1. Ca4Bi2S (Fmmm, no. 69): PBEsol+D3(BJ) (remark: doubtful) electron effective mass 0.31 m0
2. selenium (P3_121, no. 152): PBE+D3(BJ) lattice constant a 4.058 Å, lattice parameter c 5.132 Å; vs lab value: a = 4.368, c = 4.958 Å (trigonal chain structure, x-ray diffraction)